W2Ti2Se7Te (space group P3m1) | PET-OMAD-S (machine-learned potential) (remark: doubtful: it includes the strain energy of another functional's geometry) | formation energy from the elements: -0.73 eV atom⁻¹
GaAlB2N4 (space group Cm), +1.5% uniaxial strain along [001] | PBEsol | lowest optical-branch frequency at the BZ center (negative for an imaginary mode): 187.8 cm⁻¹ | orientationally averaged electronic relative permittivity ε_r,∞: 5.191 | n_∞ (orientational average): 2.278
FePtPdNi (space group R3m), +1% biaxial strain in the (10-10) plane | vdW-DF-cx | computed bandgap energy: 0.00 eV
Co2NiSi6 (space group I4/mmm), -1% biaxial strain in the (100) plane | GFN1-xTB (tight binding) | E_strain: 1.525 meV atom⁻¹ | half-trace of the in-plane stress tensor (compression negative): -1.943 GPa
iron (Fe) (space group No. 225) | PBE (remark: doubtful) | elastic constant C44: 239.8 GPa | Poisson's ratio ν_H in the Hill approximation: 0.253 | aggregate compressional wave velocity V_P: 7.526 km s⁻¹ | v_t (polycrystal): 4.330 km s⁻¹ | Debye characteristic temperature from elastic data: 659.6 K; vs lab value: Fe (Im-3m): longitudinal speed of sound = 5.94 km/s (polycrystal), transverse speed of sound = 3224 m/s (293 K), Debye temperature = 453 K (calorimetric, fit to whole heat capacity curve); Fe (α, Im-3m): Poisson's ratio = 0.28 (293 K)
CsCl-type MgPd, uniaxial strain ∥ [001]: +3% | PBEsol (remark: without LO-TO splitting) | highest-frequency Γ mode without LO–TO splitting: 256 cm⁻¹
Co1 Mo2 Ni1 P2 (space group No. 189) | r2SCAN | electronic density of states near the Fermi level (within about 0.4 eV): 0.565 states/eV per atom
tantala (Ta2O5) (space group No. 139) | r²SCAN+rVV10 (remark: doubtful: it includes the strain energy of another functional's geometry) | formation energy from the elements: -2.92 eV atom⁻¹; vs lab value: Ta2O5 (β, orthorhombic): formation enthalpy = -2047.3 kJ/mol